ordered MgZnSi0.5Ge0.5O4 (space group #8) was studied in PBE, where its energy of mixing from MgZnGeO4 and MgZnSiO4 in the C2/m structure equals 0.602 meV/atom.
The (110) facet of ordered RuGe0.5Si0.5 (space group #123) (d_slab = 6.3 Å) was studied in PBE, where its work function equals 4.79 eV.
Neutral Nb(Zr) in NbTiZrN3 (space group #44) (supercell of 30 atoms) was studied in PBEsol, where its density of states within about 0.4 eV of the Fermi level equals 0.403 states/eV per atom.
Within PBE+D3(BJ), a sheet of Sn3ZrS8 (space group #10) (N = 2 layers) is found to have an ionization potential of 6.60 eV.
The (100) facet of AlLaO3 (space group #140) (d_slab = 10.8 Å) was studied in LDA, where its theoretical band gap equals 3.50 eV. In the lab, bulk AlLaO3 (R-3c) shows a band gap of 5.6 eV (single crystal, optical measurement).
The (110) facet of Ni2PtFe (space group #47) (d_slab = 8.3 Å) was studied in LDA, where its surface energy equals 2.23 J/m².
Within PBEsol, BNbS4 (space group #141) is found to have a theoretical band gap of 0.49 eV.
Within PBE, the (110) surface of Ti2Ag (space group I4/mmm) (4.0 Å film) (remark: doubtful: it includes the strain energy of another functional's geometry) is found to have a surface energy of 1.68 J/m².
Within PET-OMAD-S (machine-learned potential), CoHgPd2O4 (space group #12) is found to have a volume of 12.8 Å³ per atom.
A sheet of InS (space group #194) (N = 2 layers) was studied in MACE-MPA-0+D3(BJ) (machine-learned potential), where its cleavage energy equals 0.33 J/m².
A neutral Si interstitial in β-Si3N4 (space group P63/m) (28-atom cell) was studied in PBE0@PBE, where its theoretical gap between filled and empty levels equals 2.583 eV.
Pt2Pd4Ge3 (space group #38) was studied in PBE, where its theoretical band gap equals 0.00 eV.
Within r2SCAN, N(O) (site 1 of 2) in byströmite (MgSb2O6) (1-in-24 replacement) is found to have a lattice constant a of 4.681 Å, a lattice constant c of 9.285 Å, a mean distance from the doped site to its 3 nearest neighbours of 2.060 Å and a change in volume per atom of 0.782 %.
Neutral V(Pt) in fluorite-type Al2Pt (supercell of 48 atoms) was studied in r2SCAN, where its mean outward shift of the defect site's first shell of neighbours equals 0.013 Å and its largest shift of a host atom equals 0.038 Å.
Within SevenNet-0 (machine-learned potential), B substituting for Si (site 1 of 5) in GeSi9 (space group Cm) (1 in 27) is found to have a substitution energy of 0.50 eV.
Within RPBE, neutral V(Te) (next to 2 Ge and 4 Sn) in ordered Sn0.5Ge0.5Te (space group #123) (relative to the pure elements, supercell of 32 atoms) (remark: doubtful) is found to have a defect formation energy of 1.80 eV.
A sheet of ordered GaTe0.25Se0.25S0.5 (space group #8) (layer count 1) was studied in LDA, where its hole mass (harmonic mean over directions) equals 0.196 m_e.
Within PBE0@PBE, the (100) facet of GeSiN2O (space group #4) (d_slab = 19.2 Å) is found to have a theoretical band gap of 5.23 eV.
The (110) surface of Li2ClF (space group P4/mmm) (11.8 Å film) was studied in LDA, where its electron affinity equals 1.26 eV.
The (11-20) facet of CdGeN2 (space group #156) (d_slab = 4.9 Å) was studied in WC (remark: doubtful: it includes the strain energy of another functional's geometry), where its surface energy equals 0.99 J/m².
The (11-20) facet of CrTiCN (space group #160) (d_slab = 8.9 Å) was studied in PBEsol (remark: not the ground state), where its work function equals 3.86 eV.
The (11-20) facet of Si3CGe2 (space group #156) (d_slab = 9.1 Å) was studied in PBE (remark: doubtful: it includes the strain energy of another functional's geometry), where its surface energy equals 0.41 J/m².
A sheet of In2Sb6Se6TeS5 was studied in PBEsol (remark: doubtful), where its electron affinity equals 4.54 eV.
The (110) facet of L10 FeNi (d_slab = 5.3 Å) was studied in PBE (remark: doubtful), where its spin polarisation near the Fermi level equals -67.44 %.